Computed values

formula	space group	case	theory	remark	calculated bandgap [eV]	experimental value
AgCuCdSiS4	I-4	-	DD-r²SCANH with spin-orbit coupling	-	2.33	-
ScAlN2	Pmc21	-	hybrid DFT (HSE06)	-	4.26	-
β-cadmium diphosphide	-	-	r²SCAN+rVV10	-	1.61	band gap = 2.02 eV (single crystal, 293 K)
Y3CdN (yttrium cadmium nitride)	#74	-	DFT (r2SCAN)	-	0.00	-
Cu3TaSe2S2	#35	-	hybrid DFT (HSE06)	-	2.60	-
BaNb2O6	Pbam	-	hybrid DFT (HSE06)	-	4.08	BaNb2O6 (C2221): band gap = 3.77 eV (powder, diffuse reflectance)
ZrTi2Ge (zirconium titanium germanide)	#82	-	DFT (r2SCAN)	-	0.00	-
Ba3Mg8Cd(PO4)8	#147	-	r²SCAN0	-	7.57	-
Sc2In4O9 (scandium indium oxide)	#165	-	DD-RSH-CAM with spin-orbit coupling	-	5.05	-
RbVO3	Pbcm	-	hybrid DFT (HSE06)	-	4.69	band gap = 3.1 eV (powder, 295 K, diffuse reflectance)
ordered Mg0.25Cd0.75Te	#38	-	hybrid DFT (HSE06)	-	1.91	-
Pb2TeCl2	Pnma	-	r²SCAN+rVV10	-	1.63	-
C3S8	#2	-	r²SCAN+rVV10	-	1.52	-
Ge3Te2Se	#164	-	hybrid DFT (HSE06)	-	0.50	-
BaSiN2	#64	-	hybrid DFT (HSE06)	-	4.14	optical gap = 4.1 eV (roughly, at an unstated temperature)
PrTaO4	P21/c	-	DFT (r2SCAN)	4f levels left out	4.11	-
Ag16Hg7TiSn8Se32	#8	-	hybrid DFT (HSE06)	-	0.46	-
Ga2GeSe	#122	-	hybrid DFT (HSE06)	-	1.10	-
HgGeS	#11	-	hybrid DFT (HSE06)	-	0.11	-
AuAsSe	#62	-	hybrid DFT (HSE06)	-	0.00	-
Sc2SnTe4 (scandium tin telluride)	#12	-	hybrid DFT (HSE06)	-	0.44	-
ilmenite-type CuVO3	#148	-	DD-r²SCANH with spin-orbit coupling	-	0.98	-
Y16RuW7O48 (yttrium ruthenium tungsten oxide)	#1	-	hybrid DFT (HSE06)	-	1.77	-
Ca8Mg8SiO4(AsO4)7F8	#5	-	r²SCANh	-	1.85	-
Ag2Ga2TeS3	#5	-	DFT (r2SCAN)	-	1.33	-
Zr36TaGe17N18	#187	-	DFT (r2SCAN)	-	0.00	-
Ho3SnSe2 (holmium tin selenide)	#71	-	r²SCAN+rVV10	4f levels left out	0.00	-
CuInSiTe4	#82	-	r²SCANh	-	1.88	-
manganese	#225	nonmagnetic calculation	DFT (r2SCAN)	-	0.00	Mn (β, P4132): band gap = 0 eV (metallic, no gap)
YZrN2	R-3m	-	DFT (r2SCAN)	-	0.00	-
ordered Mg0.8Zn0.2Se	#36	-	DFT (r2SCAN)	-	3.02	-
monoclinic nickel diphosphide	-	-	hybrid DFT (HSE06)	-	1.09	optical gap = 0.73 eV (300 K, direct)